Pb$_2$BeZnSe$_4$ (space group Pmmm, #47) / HSE06 / density of states within about 0.2 eV of the Fermi level: 0.168 states/eV per atom
Cr$_3$Ru$_5$ (space group Cmmm, #65), at the lattice parameters of Cr$_3$Ni$_5$ / revTPSS / density of states within about 0.2 eV of the Fermi level: 0.988 states/eV per atom
thortveitite-type cobalt pyrophosphate, parallel spin configuration / r2SCAN / largest spin moment on one atom: 2.729 μB
Fe$_5$Ga$_2$Si (space group I4/mmm, #139) / r2SCAN (remark: doubtful: it includes the strain energy of another functional's geometry) / formation energy: 0.05 eV per atom
trigonal selenium (space group P3$_1$21, #152), +1.5% [11$\bar{2}$0] uniaxial strain / vdW-DF2 / lowest optical phonon at the zone centre (negative if imaginary): 95.17 cm⁻¹
strontium orthostannate (space group P4$_2$/ncm, #138) / HSE06 / calculated smallest direct gap: 4.610 eV / median energy of the optical transitions: 10.91 eV [lab value: Sr2SnO4 (Cmce): optical gap 4.6 eV (roughly, at an unstated temperature, by optical absorption)]
C6H3Cl2NO2 (space group P21/m), at 4 GPa / rVV10 (remark: doubtful: two programs disagree under rVV10) / mean electron effective mass: 2.47 electron masses
Rh$_4$Pt (space group R$\bar{3}$m, #166) / r2SCAN (remark: doubtful: it includes the strain energy of another functional's geometry) / formation energy: 0.00 eV per atom
InGaAlAs$_3$ (space group I4mm, #107) / PET-MAD-S 1.6 (machine-learned potential) / shear modulus (Hill average): 37.64 GPa / Young's modulus (Hill average): 95.87 GPa / elastic constant C11: 138.4 GPa / elastic constant C12: 66.09 GPa / elastic constant C13: 33.21 GPa / elastic constant C33: 107.4 GPa
V2TiReS8 (space group Pmm2), Pmm2 order with 57% unlike pairs / PBEsol+DMFT / largest lasting moment of a d shell in the paramagnet: 0.652 μB / largest instantaneous moment of a d shell: 1.830 μB / mass enhancement of the quasiparticles: 1.533
Ga$_2$PAs (space group Cm, #8), (010) plane strained biaxially by +2% / r2SCAN / lattice constant a: 13.29 Å / lattice constant b: 3.894 Å / lattice constant c: 6.943 Å / density: 4.606 g/cm³ / mean distance to the nearest neighbour: 2.408 Å / shortest distance from As to its first shell of neighbours: 2.448 Å
RhMnNi$_2$Se$_8$ (space group C2/m, #12), under 4 GPa / HSE06 (remark: not the ground state) / calculated band gap: 0.00 eV
Cs$_2$SnH$_5$F (space group I4mm, #107) / PBEsol / mean electron effective mass: 0.56 electron masses
Sc$_4$CuO$_7$ (space group C2/m, #12) / HSE06 / formation energy: -3.01 eV per atom
PtNb$_2$S$_6$ (space group C2/m, #12), (001) plane strained biaxially by -1.2% / r2SCAN+D3(BJ) / lattice constant a: 11.69 Å / lattice constant b: 3.232 Å / lattice constant c: 9.908 Å / density: 5.624 g/cm³ / mean distance to the nearest neighbour: 2.393 Å / shortest distance from Nb to its first shell of neighbours: 2.468 Å
TaW5Mo (space group Fmm2) / GAM / formation energy: -0.02 eV per atom